{"compound": "cubic Li2Pt3B", "space_group": "P4332, #212", "measured": "volume 12.84 Å³/atom (diffraction)", "method": "B3LYP", "mean atomic volume [A^3/atom]": 14}
{"compound": "ZnAl2O4 spinel", "space_group": "Fd-3m, #227", "measured": "volume 9.44 Å³/atom (diffraction)", "method": "DFT (r2SCAN)", "mean atomic volume [A^3/atom]": 9}
{"compound": "B19 TiPd", "space_group": "Pmma", "measured": "TiPd (Pm-3m): volume 16.08 Å³/atom (diffraction)", "method": "revPBE", "mean atomic volume [A^3/atom]": 16}
{"compound": "delafossite LaCuO2", "space_group": "R-3m", "measured": "volume 18.10 Å³/atom (diffraction)", "method": "DFT (LDA)", "mean atomic volume [A^3/atom]": 17}